DFT results

ordered Sn0.4Si0.1Ge0.5 (R3m) by DFT (r2SCAN) → formation energy 0.07 eV per atom
Ta5WLi4 (Cmmm) by DFT (LDA) → formation energy 0.35 eV per atom
Hf2SnBi3 (P-4m2) by hybrid DFT (HSE06) → density of states within about 0.4 eV of the Fermi level 0.342 states/eV per atom
Bi2OS2 (Ibam), [100], [001] shear strain component = +4.5% by HISS+SOC → theoretical band gap 1.79 eV [measured: Bi2OS2 (P4/nmm): optical gap 0.99 eV (from a Tauc plot that assumes a direct transition, at an unstated temperature, by diffuse reflectance, on a powder)]